Simulation summary

| crystal | space group | system | method | result | observed |
|---|---|---|---|---|---|
| dysprosium oxychloride (DyOCl) | R-3m, #166 | - | r²SCAN | E_f -3.5 eV per atom | DyOCl (P4/nmm): formation enthalpy -986.2 kJ/mol (powder, average of published experimental values) |
| LiIrO4 | Cmmm | - | r²SCAN | bulk modulus B 86 GPa | - |
| ScInI6 | R3 | - | r²SCAN | volume 42 Å³/atom | - |
| potassium thioantimonite (K3SbS3) | P213, #198 | - | r2SCAN+rVV10 | volume 29 Å³/atom | - |
| ZrNa2Ge2O7 | P-1, #2 | - | r2SCAN+rVV10 | total magnetic moment per atom 0.0 μ_B/atom | - |
| CuIr | P4/nmm, #129 | - | r²SCAN | total magnetic moment per atom 0.0 μ_B/atom | - |
| Hf12N13 | R-3, #148 | - | r²SCAN | theoretical density 12.95 g/cc; ΔE vs. competing phases 2 meV/atom; cohesive energy E_c 7.45 eV per atom; density of states at the Fermi level 0.23 per eV per atom | - |
| Os2ThSiC | Cmcm, #63 | - | SCAN | theoretical density 13.81 g/cc; density of states at the Fermi level 0.33 per eV per atom | - |
| dinickel silicide (Ni2Si) | P-3m1, #164 | - | r²SCAN | E_f -0.4 eV per atom | Ni2Si (δ, orthorhombic, Pnma): formation enthalpy -33.6 kcal/mol |
| Pt3Si | C2/m, #12 | - | PBEsol | E_f -0.6 eV per atom | Pt3Si (phase not stated): formation enthalpy -210.9 kJ/mol |
| NiK3S2 | R-3c, #167 | - | r2SCANh | E_f -1.1 eV per atom | - |
| SrCaC2O6 | Pmc21, #26 | - | r²SCAN | computed energy gap 5.5 eV | - |
| Hf8Sc7SrN16 | R-3m, #166 | - | r²SCAN | volume 12 Å³/atom | - |
| Ga4IrRbGe2 | P4/mmm, #123 | - | r²SCAN | bulk modulus B 73 GPa | - |
| OsLa2C | P4/mbm, #127 | - | r²SCAN | E_f -0.2 eV per atom | - |
| Pt2Ge5 | C2/c, #15 | (100) face | r²SCAN | work function φ 4.7 eV | - |
| Cs11Sb3O13 | P-1, #2 | - | r²SCAN | total magnetic moment per atom 0.0 μ_B/atom | - |
| V7TaAlGd7O32 | Fmm2, #42 | - | HSE06 | E_f -3.0 eV per atom | - |
| AlAuTe2 | I-42d, #122 | - | HSE06+D3 | volume 29 Å³/atom | - |
| AgAlGe2S4 | P21/c | - | HSE06 | computed energy gap 2.6 eV | - |
| Ga13Cs3As10 | R-3, #148 | - | PBEsol | theoretical density 5.38 g/cc; ΔE vs. competing phases 42 meV/atom; density of states at the Fermi level 0.07 per eV per atom | - |
| Zr2N2Po | P-3m1, #164 | - | r2SCAN+rVV10 | total magnetic moment per atom 0.0 μ_B/atom | - |
| α-NaFeO2-type HfSrN2 | - | - | HSE06 | computed E_g^dir 1.86 eV; computed band gap with SOC 1.13 eV | - |
| TiAl2Li2Si3O12 | P1, #1 | - | HSE06 | computed energy gap 4.9 eV | - |
| Cu2Ti2P3 | P63/mmc, #194 | - | r²SCAN | volume 15 Å³/atom | - |
| Ni6HfSi4 | P-6m2, #187 | (10-10) face, spin-unpolarized | r²SCAN | surface formation energy 2.1 J m⁻² | - |
| Sc2Se2S | R-3m, #166 | - | r2SCAN+rVV10 | computed E_g^dir 2.10 eV | - |
| ZrTa5C5 | C2/m | (010) surface | r²SCAN | E_ad of F using r²SCAN -1.71 eV | - |
| GaCd2Li5Ge2O10 | P21, #4 | - | r²SCAN | volume 11 Å³/atom | - |
| Zn32S31 | P-43m, #215 | - | r²SCAN | total magnetic moment per atom 0.0 μ_B/atom | - |
| CsAlMo2O8 | P-3m1 | - | HSE06 | computed energy gap 5.4 eV | - |
| CaCu2Te2 | P-3m1 | - | HSE06 | computed energy gap 1.9 eV | - |